| Crystal | Space group | Theory | Result |
|---|---|---|---|
| hexagonal Mo3S4 | P6_3/m | a Pourbaix diagram (r²SCAN, with tabulated energies of ions and oxides) | mole fraction of constituent elements other than O and H leached or evolved as gas at 0 V, pH 0 14 %; V(O-containing solid products)/V(parent) at pH 0, E = 0 V 0.0; energy above the Pourbaix hull at pH = 0 and E = 0 V 0.33 eV per atom |
| hexagonal Mo3CuS3 | P6_3/mmc | a Pourbaix diagram (r²SCAN, with tabulated energies of ions and oxides) | mole fraction of constituent elements other than O and H leached or evolved as gas at 0 V, pH 0 26 %; V(O-containing solid products)/V(parent) at pH 0, E = 0 V 0.0; energy above the Pourbaix hull at pH = 0 and E = 0 V 0.46 eV per atom |
| rhombohedral Mo3Te3S | R-3 | a Pourbaix diagram (r²SCAN+D4, with tabulated energies of ions and oxides) | mole fraction of constituent elements other than O and H leached or evolved as gas at 0 V, pH 0 57 %; V(O-containing solid products)/V(parent) at pH 0, E = 0 V 0.0 |